DFT results

PBE gives Mn2HgSn (Pmmm) (+3% biaxial strain in the (100) plane) a lattice constant a of 3.023 Å, a lattice constant b of 3.889 Å, a lattice constant c of 6.312 Å, a density of 9.604 g/cm³, a mean distance to the nearest neighbour of 2.918 Å and a shortest distance from Sn to its first shell of neighbours of 2.910 Å. PBEsol gives α-WSnO4 (+1% biaxial strain in the (100) plane) a lattice constant a of 5.548 Å, a lattice constant b of 11.86 Å, a lattice constant c of 5.031 Å, a density of 7.353 g/cm³, a mean distance to the nearest neighbour of 1.916 Å and a shortest distance from Sn to its first shell of neighbours of 2.198 Å. In the lab, WSnO4 (Pnna) shows a = 5.627, b = 11.649, c = 4.997 Å (diffraction, on the paper's own axes). r2SCAN+D3(BJ) predicts that ordered MoSe0.5Te1.5 (P21/m) has a lattice constant a of 6.295 Å, a lattice constant b of 3.414 Å, a lattice constant c of 13.90 Å, a density of 7.330 g/cm³, a mean distance to the nearest neighbour of 2.668 Å and a β of the conventional cell of 97.37 °. LDA predicts that NiPt (R-3m) has a lattice constant a of 2.664 Å, a lattice constant c of 12.44 Å, a density of 16.54 g/cm³, a mean distance to the nearest neighbour of 2.581 Å and a shortest distance from Pt to another atom of 2.581 Å. PBE gives rhombohedral BiFeO3 (R3c) (+1% biaxial strain in the (0001) plane) a lattice constant a of 5.677 Å, a lattice constant c of 13.92 Å, a density of 8.025 g/cm³, a mean distance to the nearest neighbour of 2.030 Å, a shortest distance from Bi to its first shell of neighbours of 2.303 Å and a longest distance from Bi to its first shell of neighbours of 2.517 Å. In the lab, unstrained BiFeO3 (R3c) shows a density of 8.31 g/cm³ (polycrystal, pycnometer). In the lab, unstrained BiFeO3 (rhombohedral, R3c) shows a = 5.563, c = 13.829 Å (ceramic, X-ray diffraction). PBE predicts that Ca2Zn3O5 (Immm) has a lattice constant a of 3.206 Å, a lattice constant b of 4.243 Å, a lattice constant c of 18.19 Å, a density of 4.782 g/cm³, a mean distance to the nearest neighbour of 2.092 Å and a shortest distance from O to its first shell of neighbours of 1.920 Å. PBE predicts that CoAl (Pmm2) (-0.75% uniaxial strain along [001]) has a lattice constant a of 3.093 Å, a lattice constant b of 4.028 Å, a lattice constant c of 7.847 Å, a density of 5.837 g/cm³, a mean distance to the nearest neighbour of 2.428 Å and a shortest distance from Al to its first shell of neighbours of 2.385 Å. Experiment gives unstrained CoAl (B2, Pm-3m) a density of 6.14 g/cm³ (from lattice parameters). PBE predicts that SnSi2O6 (C222) has a lattice constant a of 5.241 Å, a lattice constant b of 9.611 Å, a lattice constant c of 5.910 Å, a density of 3.022 g/cm³ and a mean distance to the nearest neighbour of 1.661 Å.